Q: What does DFT (r2SCAN) give for rhombohedral Ti-Be compound TiBe₃ (R3̄m, no. 166) (remark: metallic, and in good metals electrons carry most of the heat)?
A: The B/G is 1.09, the longitudinal wave velocity is 9.73 km s⁻¹, the v_t is 6.25 km s⁻¹, the Debye sound velocity v_D is 6.86 km s⁻¹, the Debye temperature is 942 K and the κ_min is 2.6 W m-1 K-1.

Task: estimate the DFT (r2SCAN) result for tetragonal molybdenum borosilicide (Mo₅SiB₂) (I4/mcm, no. 140) (remark: metallic, and in good metals electrons carry most of the heat).
Answer: B/G 1.84, longitudinal wave velocity 7.50 km s⁻¹, v_t 4.21 km s⁻¹, Debye sound velocity v_D 4.69 km s⁻¹, Debye temperature 600 K and κ_min 1.6 W m-1 K-1
In experiments on Mo5SiB2 (I4/mcm), the Debye temperature is 515 K (polycrystal, calorimetric, relaxation calorimetry).

Task: estimate the DFT (r2SCAN) result for trigonal Y-Sc-Au-Ga compound YScAu₂Ga₂ (P3̄m1, no. 164) (remark: metallic, and in good metals electrons carry most of the heat).
Answer: B/G 1.85, longitudinal wave velocity 4.38 km s⁻¹, v_t 2.45 km s⁻¹, Debye sound velocity v_D 2.73 km s⁻¹, Debye temperature 302 K and κ_min 0.71 W m-1 K-1

Task: estimate the r2SCAN+rVV10 result for monoclinic Bi₄Te₅S (Cm, no. 8).
Answer: B/G 1.61, longitudinal wave velocity 2.68 km s⁻¹, v_t 1.56 km s⁻¹, Debye sound velocity v_D 1.73 km s⁻¹, Debye temperature 160 K and κ_min 0.31 W m-1 K-1